Calculated properties

With DFT-PBEsol, we obtain for Y2SnAlC [P4/mmm, #123] a density of states within about 0.2 eV of the Fermi energy of 0.484 states/eV per atom, a Hill shear modulus of 52.75 GPa, a VRH-averaged elastic modulus E of 133.7 GPa, a c11 of 180.8 GPa, a c12 of 38.48 GPa and a c13 of 64.84 GPa.

Calculations on LuTaN2O [Ima2] with r2SCAN-L yield an average volume per atom of 12 Å³/atom.

Calculations on α-Ga2O3 [R-3c, #167] (under biaxial strain of -2.4% in the (10-10) plane) with r2SCAN+D3(BJ)-ATM yield a mean clamped-ion dielectric constant of 3.951 and a zero-frequency electronic refractive index (directional average) of 1.988. When Ga2O3 (R-3c) is measured, the refractive index is 2.01 (film, 269 nm, at 633 nm, spectroscopic ellipsometry). When unstrained Ga2O3 (α, corundum, R-3c) is measured, the electronic permittivity is 3.69.

Calculations on NaAgLiSb [P63mc] with DFT-PBEsol (remark: without LO-TO splitting) yield a highest optical phonon frequency at Γ of 333 cm^-1.

With rev-vdW-DF2, we obtain for WPt2 [Immm] (at 12 GPa) a lowest q = 0 optical phonon frequency ν_opt (minus sign if imaginary) of 117.8 cm^-1.

Calculations on BaAlGaSiSe6 [P1] with GW (G0W0@PBEsol) yield a calculated electronic band gap of 3.4 eV.

Calculations on AgTlTe [P4/nmm] with DFT-PBEsol (remark: doubtful) yield a mean clamped-ion dielectric constant of 17.65 and a zero-frequency electronic refractive index (directional average) of 4.201.

With DFT-HSE06, we obtain for Pd2AuSn2 [C2/m, #12] a density of states within about 0.4 eV of the Fermi energy of 0.256 states/eV per atom.

With MACE-MPA-0 (machine-learned potential), we obtain for Ti2CN4 [P-3m1, #164] a c11 of 115.3 GPa, a c12 of 216.7 GPa, a c13 of 136.4 GPa, a c33 of 284.2 GPa and a c44 of 4.98 GPa.

With G0W0+BSE, we obtain for RbInW2O8 [P-3m1, #164] an Eb^exc of the direct-exciton ground state of 2.372 eV, a photon energy of the first optically allowed exciton resonance of 4.675 eV and an index of refraction at 589 nm (excitons included) of 1.744.

Calculations on KPt2Se3 [R-3m, #166] with DFT (LDA) yield a formation energy per atom of -0.6 eV atom⁻¹.

Calculations on Ca2MgS3 [P-3m1, #164] with DFT-PBEsol yield a harmonic mean of the directional hole effective masses of 0.502 mₑ, a Hill shear modulus of 42.58 GPa, a VRH-averaged elastic modulus E of 105.3 GPa, a c11 of 119.3 GPa and a c12 of 38.47 GPa.

With vdW-DF-C09, we obtain for Ti2SSeTe2 [P3m1, #156] (remark: without LO-TO splitting) a highest optical phonon frequency at Γ of 342 cm^-1.

With DFT (LDA), we obtain for BaAl2O4 [P6_322, #182] a calculated electronic band gap of 3.9 eV. When BaAl2O4 (P63) is measured, the band gap is 5.8 eV (approximate).

Calculations on Sc3C2 [R-3m, #166] (in the Sc3N2 lattice) with HISS yield a calculated electronic band gap of 0.0 eV.

With r2SCAN0, we obtain for Ba4SbBiO [I4mm, #107] a calculated minimum direct band gap of 2.053 eV.

Calculations on Cd3Ir2Ag [P4/mmm, #123] with DFT (LDA) yield a density of states within about 0.4 eV of the Fermi energy of 0.529 states/eV per atom.

With DFT-r2SCAN, we obtain for Cd3HgS2Se2 [R3m, #160] (under biaxial strain of +2% in the (10-10) plane) a c-axis lattice parameter of 42.52 Å, a ρ_calc of 5.692 g/cm³, a mean nearest-neighbor separation of 2.601 Å, a minimum distance from Cd to its nearest neighbors of 2.563 Å, a distance from cadmium to the furthest atom in its first coordination sphere of 2.683 Å and a strain perpendicular to the (10-10) plane of -2.215 %.

Calculations on TlInPbBr2I2 [Cm] with DFT-HSE06 yield a Γ-point frequency of the computational cell's topmost phonon branch of 113.4 cm^-1 and a mixing energy relative to In2PbBr2I2 and Tl2PbBr2I2 in the C2/m structure of -0.314 meV/atom.

With PET-OMAD-S (machine-learned potential), we obtain for ZnInGaZrN4 [Pm, #6] an average volume per atom of 13 Å³/atom.

With DFT-HSE06, we obtain for Mg2Hg2S3Te [Cmmm] a B0 of 70 GPa.

Calculations on Nb4S3Se2Te3 [P3m1] with DFT-HSE06 yield a calculated electronic band gap of 0.0 eV.

Calculations on HgZn3S2Te2 [P3m1, #156] with DFT (LDA) yield an average volume per atom of 24 Å³/atom.

With optB88-vdW, we obtain for Li2TlSbBr6 [R-3, #148] (remark: without LO-TO splitting) a highest optical phonon frequency at Γ of 252 cm^-1.